| compound | space group | expt. | theory | volume per atom [Å^3/atom] |
|---|---|---|---|---|
| rhenium monosilicide | Pm-3m | ReSi (P213): volume = 13.61 Å³/atom (diffraction) | DFT-PBE | 13.3 |
| FeOCl | Imm2 | FeOCl (Pmmn): volume = 16.47 Å³/atom (diffraction) | r2SCAN+U | 19.4 |
| ordered MnGa0.6Al0.4 | P4/mmm | - | DFT-r2SCAN | 14.0 |
| SrAgSn | P-6m2 | - | DFT-r2SCAN | 27.7 |
| Br3HSi | P63 | - | r2SCAN+D4 | 30.2 |
| C15 V2Zr | - | volume = 17.01 Å³/atom (diffraction) | DFT-r2SCAN | 17.0 |
| H30Si14C6O25 | P1 | - | r2SCAN+rVV10 | 15.0 |
| B4Ce2Co9U4 | P6/mmm | - | DFT-r2SCAN | 12.9 |
| Co6Ge4MgMn2 | P6/mmm | - | DFT-r2SCAN | 13.4 |
| 1T-titanium diselenide | - | volume = 21.60 Å³/atom (diffraction) | r2SCAN+rVV10 | 22.1 |
| monosodium phosphate | Fdd2 | NaH2PO4 (P21/c): volume = 11.51 Å³/atom (diffraction) | r2SCAN+rVV10 | 9.6 |
| Y2Co3Si5 | C2/c | - | DFT-r2SCAN | 14.6 |
| Cr2O6Ti | P21 | - | r2SCAN+rVV10 | 9.8 |
| Rb2TiF6 | Fm-3m | - | DFT-HSE06 | 18.7 |
| lithium perrhenate | Fdd2 | LiReO4 (P-1): volume = 14.47 Å³/atom (diffraction) | r2SCAN+U | 20.5 |
| hafnium dichloride | Pnma | - | r2SCAN+D3 | 21.9 |
| DyAlO3 | P63cm | - | r2SCAN+rVV10 | 11.6 |
| BiCaLi | P4/nmm | - | DFT-r2SCAN | 26.4 |
| ZrSnF8 | Cmmm | - | r2SCAN+rVV10 | 12.9 |
| magnesium oxalate | P21/c | - | DFT-r2SCAN | 10.1 |
| AsHgNa | P63mc | - | DFT-r2SCAN | 22.5 |
| cubic rubidium manganese trichloride | - | - | DFT-r2SCAN | 25.5 |
| CuDy3Se7Si | P63 | - | r2SCANh | 22.9 |
| F4LiMn | P21/c | - | r2SCAN+U | 10.9 |